## In3AlGaSb5 [Cm]
DFT (PBEsol) results
mean atomic volume: 32.2 Å3/atom

## Mo3CrN4 [P-6m2], P3m1 order with 6% unlike pairs
DFT (PBE) results
density of states within about 0.4 eV of the Fermi energy: 0.569 states/eV per atom

## Sb2Te3 [R-3m], +3% biaxial strain in the (0001) plane, other dimensions held
DFT (LDA) results
remark: without LO-TO splitting
highest Γ-point phonon frequency: 156 cm^-1
experimental value: unstrained Sb2Te3 (rhombohedral, R-3m): highest zone-centre phonon 165 cm⁻¹ (Raman spectroscopy)

## cubic ordered Mg$_{0.75}$Zn$_{0.25}$O [#221], +1% equibiaxial strain in (001)
PET-OMat-S (machine-learned potential) results
lowest optical phonon frequency at Γ (imaginary shown as negative): 168.8 cm^-1

## monoclinic ordered Sn$_{0.25}$Ge$_{0.375}$Si$_{0.375}$ [#6], +2.4% equibiaxial strain in (001)
DFT (PBE) results
calculated E$_g$: 0.00 eV

## cubic YSn$_3$
DFT (PBE) results
density of states within about 0.2 eV of the Fermi energy: 0.564 states/eV per atom
⟨v$_F$⟩: 7.284 10⁵ m/s
polycrystalline shear modulus in the Voigt-Reuss-Hill approximation: 16.21 GPa
isotropic Young's modulus in the Voigt–Reuss–Hill (VRH) scheme: 44.42 GPa
elastic stiffness constant C$_{11}$: 67.37 GPa
elastic stiffness constant C$_{12}$: 51.93 GPa

## tetragonal FeCoGa$_2$ [#123], -3.6% strain applied along the [110] axis
DFT (PBEsol) results
lattice parameter a: 2.795 Å
lattice constant c: 5.819 Å
ρ$_{calc}$: 9.294 g/cm³
mean distance to the closest neighbouring atom: 2.424 Å
distance from iron to the closest atom in its first coordination shell: 2.423 Å
longest Fe–neighbour distance in the first coordination sphere: 2.482 Å

## trigonal Pb$_7$Si [#156]
PET-MAD-S 1.6 (machine-learned potential) results
remark: without LO-TO splitting
highest Γ-point phonon frequency: 265 cm^-1

## monoclinic aluminium niobate, in the GaNbO$_4$ lattice
DFT (PBEsol) results
mean distance to the closest neighbouring atom: 1.889 Å
mean distance d$_{avg}$ of the 6 nearest atoms from the Al site: 1.956 Å

## cubic CaBi$_2$O$_4$ [#227]
DFT (PBEsol) results
remark: doubtful: it includes the strain energy of another functional's geometry
relative energy vs. the R3m polymorph: 33.28 meV atom⁻¹

## rhombohedral ordered Cd$_{0.2}$Hg$_{0.8}$S [#160]
DFT (PBE) results
mean atomic volume: 27.1 Å3/atom

## A15 V$_3$Sn, (001) in-plane biaxial strain of +1.5%, no out-of-plane cell relaxation
DFT (PBE) results
calculated E$_g$: 0.00 eV
experimental value: unstrained V3Sn (A15, Pm-3n): band gap 0 eV (a metal, no gap)

## cubic SrTiO3 [Pm-3m], +4.5% biaxial strain in the (001) plane
DFT (PBE) results
mean atomic volume: 13.0 Å3/atom
experimental value: unstrained SrTiO3 (Pm-3m): volume 11.91 Å³/atom (diffraction)

## rhombohedral HfSi$_2$N$_4$ [#160]
MACE-MPA-0 (machine-learned potential) results
mean atomic volume: 10.5 Å3/atom

## rock-salt lead sulphide, sheared by +2.4% between the [001] and [110] axes
optB86b-vdW results
remark: without LO-TO splitting
highest Γ-point phonon frequency: 88 cm^-1
experimental value: unstrained PbS (Fm-3m): highest zone-centre phonon 65.04 cm⁻¹ (300 K, zone-centre TO phonon)

## Nb2Mo4Co7 [R3m]
DFT (PBEsol) results
magnetization M: 0.07 μB per atom

## monoclinic InGa$_4$AlAs$_6$ [#8]
PET-OMat-S (machine-learned potential) results
mean atomic volume: 24.7 Å3/atom

## Ir2Sb [Fm-3m]
DFT (PBEsol) results
lowest optical phonon frequency at Γ (imaginary shown as negative): 154.2 cm^-1

## hexagonal ordered W$_{0.5}$Mo$_{0.5}$S$_2$ [#187]
HSE03 results
calculated E$_g$: 1.21 eV
experimental value: W0.5Mo0.5S2 (alloy, P63/mmc): band gap 1.4 eV (photoluminescence at ambient conditions)

## trigonal ordered MoS$_{0.75}$Se$_{0.75}$Te$_{0.5}$ [#156]
rev-vdW-DF2 results
ρ$_{calc}$: 6.535 g/cm³
mean distance to the closest neighbouring atom: 2.524 Å
lattice parameter a: 3.305 Å
mean distance d$_{avg}$ of the 6 nearest atoms from the Mo site: 2.543 Å

## zinc-blende indium(III) phosphide [#216], uniaxial strain ∥ [110]: -1.5%, transverse dimensions constant
DFT (PBEsol) results
remark: without LO-TO splitting
highest Γ-point phonon frequency: 302 cm^-1
experimental value: unstrained InP (zinc blende, F-43m): highest zone-centre phonon 305 cm⁻¹ (single crystal, 300 K, Raman scattering)

## orthorhombic ordered NaTa$_{0.5}$Nb$_{0.5}$O$_3$ [#25]
DFT (PBEsol) results
lowest optical phonon frequency at Γ (imaginary shown as negative): -71.91 cm^-1
average high-frequency dielectric constant: 5.334
directionally averaged long-wavelength refractive index: 2.309

## tetragonal Sc$_2$InN$_3$ [#139], (001) in-plane biaxial strain of -1.5%, no out-of-plane cell relaxation
DFT (PBE) results
mean distance to the closest neighbouring atom: 2.226 Å
distance from indium to the closest atom in its first coordination shell: 2.254 Å
longest In–neighbour distance in the first coordination sphere: 2.377 Å

## tetragonal strontium magnesium tetrafluoride [#123]
DFT (PBE) results
remark: without LO-TO splitting
highest Γ-point phonon frequency: 412 cm^-1

## orthorhombic GaAl$_2$Sb$_3$ [#44]
r2SCAN+rVV10 results
mean atomic volume: 29.1 Å3/atom

## W3MoSe8 [Pmm2], -0.8% uniaxial strain along [100]
rev-vdW-DF2 results
lattice parameter a: 3.276 Å
b: 13.09 Å
lattice constant c: 5.730 Å
ρ$_{calc}$: 8.643 g/cm³
mean distance to the closest neighbouring atom: 2.540 Å
distance from molybdenum to the closest atom in its first coordination shell: 2.537 Å

## rhombohedral CdHg$_6$Se$_3$Te$_4$ [#160]
PET-OMat-S (machine-learned potential) results
polycrystalline shear modulus in the Voigt-Reuss-Hill approximation: 13.86 GPa
isotropic Young's modulus in the Voigt–Reuss–Hill (VRH) scheme: 36.81 GPa
elastic stiffness constant C$_{11}$: 58.31 GPa
elastic stiffness constant C$_{12}$: 25.18 GPa
elastic stiffness constant C$_{13}$: 23.06 GPa
elastic stiffness constant C$_{33}$: 61.48 GPa

## InGaAlP3 [P3m1]
DFT (PBEsol) results
formation energy per atom: -0.37 eV per atom

## 3C-germanium carbide
DFT (LDA) results
relative energy vs. the P63/mmc polymorph: -500.8 meV atom⁻¹

## trigonal ordered In$_{0.5}$Ga$_{0.5}$P [#156], sheared by +5.4% between the [1-100] and [11-20] axes
DFT (PBE) results
strain energy: 8.187 meV atom⁻¹
shear stress: 2.018 GPa

## Al7Ga2P3As6 [Cm], -4.5% uniaxial strain along [100]
DFT (LDA) results
calculated lowest direct band-gap energy E$_{dir}$: 1.394 eV

## Cd3Mg3S5Se [P3m1]
DFT (LDA) results
m$_h$* (harmonic average over directions): 0.487 m₀